{"compound": "monoclinic Rb2AuInBr4", "space_group": "P2/m", "method": "RS-DDH", "calculated smallest valence-to-conduction band gap at the same k-point [eV]": 4.569}
{"compound": "wolframite-type magnesium molybdate", "system": "under 2 GPa pressure", "method": "r2SCAN+D3(BJ)", "calculated smallest valence-to-conduction band gap at the same k-point [eV]": 2.978, "measured": "MgMoO4 (C2/m) at ambient pressure: band gap = 4.97 eV (single crystal, optical absorption edge)"}
{"compound": "tetragonal Ti8Pd", "space_group": "I4/mmm", "method": "EAM (force field)", "remark": "doubtful: it relaxed to a cell whose proportions differ from the given one's by over 8%", "elastic stiffness constant C44 [GPa]": 78.27, "νH": 0.386}
{"compound": "CsNO2", "space_group": "Cm", "method": "r²SCAN", "remark": "doubtful", "directional harmonic mean hole mass ⟨1/mh*⟩⁻¹ [mₑ]": 3.618}
{"compound": "Ta2WV2C5", "space_group": "P3m1", "method": "GGA-PBEsol", "remark": "doubtful", "ρ(300 K) [μΩ·cm]": 77.7}
{"compound": "orthorhombic TaNiCo2Cu2", "space_group": "Imm2", "method": "LDA", "electronic density of states near the Fermi level (within about 0.4 eV) [states/eV per atom]": 0.996, "DOS spin polarization near EF [%]": -24.43, "max. atomic spin moment ms [μ_B]": 0.646}
{"compound": "monoclinic Pb2Mn2S3Te", "space_group": "Pm", "method": "MACE-MPA-0 (machine-learned potential)", "remark": "doubtful: it relaxed to a cell whose proportions differ from the given one's by over 8%", "atomic volume [A^3/atom]": 28.2}
{"compound": "orthorhombic CaLuGaSi", "space_group": "Amm2", "system": "with the lattice vectors of CaLaGaSi", "method": "LDA", "electronic density of states near the Fermi level (within about 0.2 eV) [states/eV per atom]": 0.670}